Calculated properties

| Formula | Space group | Method | Volume per atom [Å^3/atom] | measured |
|---|---|---|---|---|
| monoclinic tin selenide (SnSe5) | C2/m | MACE-MPA-0+D3(BJ) (machine-learned potential) | 25 | - |
| hexagonal ruthenium aluminum silicide (RuAl6Si2) | P-62m | PET-OMAD-S (machine-learned potential) | 16 | - |
| HfTiV2N4 | R3m | MACE-MPA-0 (machine-learned potential) | 10 | - |
| orthorhombic intermetallic TiTaMo3 | Fmm2 | PBEsol | 16 | - |
| rhombohedral intermetallic Ba2SrZn2Ga2 | R-3m | PBEsol | 32 | - |
| trigonal intermetallic Fe3Co5 | P3m1 | MEAM (force field) | 11 | - |
| alpha-Zn2SiO4 | - | r²SCAN+D3(BJ) | 12 | volume = 12.52 Å³/atom (diffraction) |
| Sr4Cu4BiSb3 | Imm2 | HSE06 | 27 | - |
| CaPdSnGe | Cmc21 | PBEsol | 21 | - |
| Y2PdCuAl4 | Amm2 | PBEsol | 18 | - |
| Ta3Pt | Pm-3n | PBEsol | 17 | - |
| Rb5Au3O2 | Pbam | PBEsol | 29 | volume = 29.92 Å³/atom (diffraction) |
| trigonal rubidium silver rhodium chloride (Rb2AgRhCl6) | P-3m1 | PBEsol | 27 | - |
| tetragonal cesium rubidium sodium selenide (CsRbNa2Se2) | P4mm | r²SCAN | 32 | - |
| rhombohedral Ca2PBr | R-3m | r²SCAN | 27 | - |
| Co3NiB4 | Cm | PBEsol | 8 | - |
| monoclinic ordered Mg0.75Zn0.25O | Cm | r²SCAN+D3(BJ) | 12 | - |
| monoclinic Sn2Ge3SiC2 | Pm | PET-OMat-S (machine-learned potential) | 20 | - |
| rhombohedral intermetallic IrRh2Ni2Al5 | R3m | PET-OMat-S (machine-learned potential) | 13 | - |
| tetragonal CsAuBr3 perovskite | I4/mmm | r²SCAN | 35 | - |
| tetragonal intermetallic FePd3Ni4 | I4/mmm | PBEsol | 12 | - |
| monoclinic ordered MoS1.5Te0.5 | Cm | HSE06+D3 | 19 | - |
| rhombohedral bismuth bromide (BiBr3) | R-3 | HSE06+D3(BJ) | 34 | BiBr3 (C2/m): volume = 36.37 Å³/atom (diffraction) |
| tetragonal ordered Sr0.8Ca0.2O | I4/m | PBEsol | 16 | - |